First-principles data

Formula; Space group; Functional; Remark; Result; expt.
CaIK2N; P4/mmm, tetragonal; PET-MAD-S 1.6 (machine-learned potential); -; formation energy from the elements -0.74 eV per atom; -
Ge4Ni3Pt; Cmmm, orthorhombic; PBEsol; -; formation energy from the elements -0.12 eV per atom; -
Mo3Fe3Sn2; Amm2; PBE; -; calculated bandgap energy 0.00 eV; -
Ni; P63/mmc, hexagonal; PBE; -; "density of states N(E) averaged over approximately E_F ± 0.2 eV 1.790 states/eV per atom; average electron speed at the Fermi level 2.104 10⁵ m/s; spin polarization near the Fermi level -80.36 %; largest on-site spin moment 0.702 Bohr magnetons"; Ni (Fm-3m): ordered moment = 0.62 μB (for Ni, neutron scattering)
AgF2Na; R-3m, rhombohedral; rSCAN; doubtful; m_h* (harmonic average over directions) 5.062 m₀; -
BiGa2InO6; P-3m1, trigonal; SevenNet-l3i5 (machine-learned potential); -; lowest ω_opt(Γ) (< 0 if imaginary) 57.98 1/cm; -
AlN2Sc; R3m, rhombohedral; PET-OMAD-S (machine-learned potential); -; bulk modulus 163 GPa; -
hexagonal Laves phase Os2Y; -; r2SCAN; -; formation energy from the elements -0.37 eV per atom; formation enthalpy = -74.4 kJ/mol (powder, direct synthesis calorimetry at 1473 K)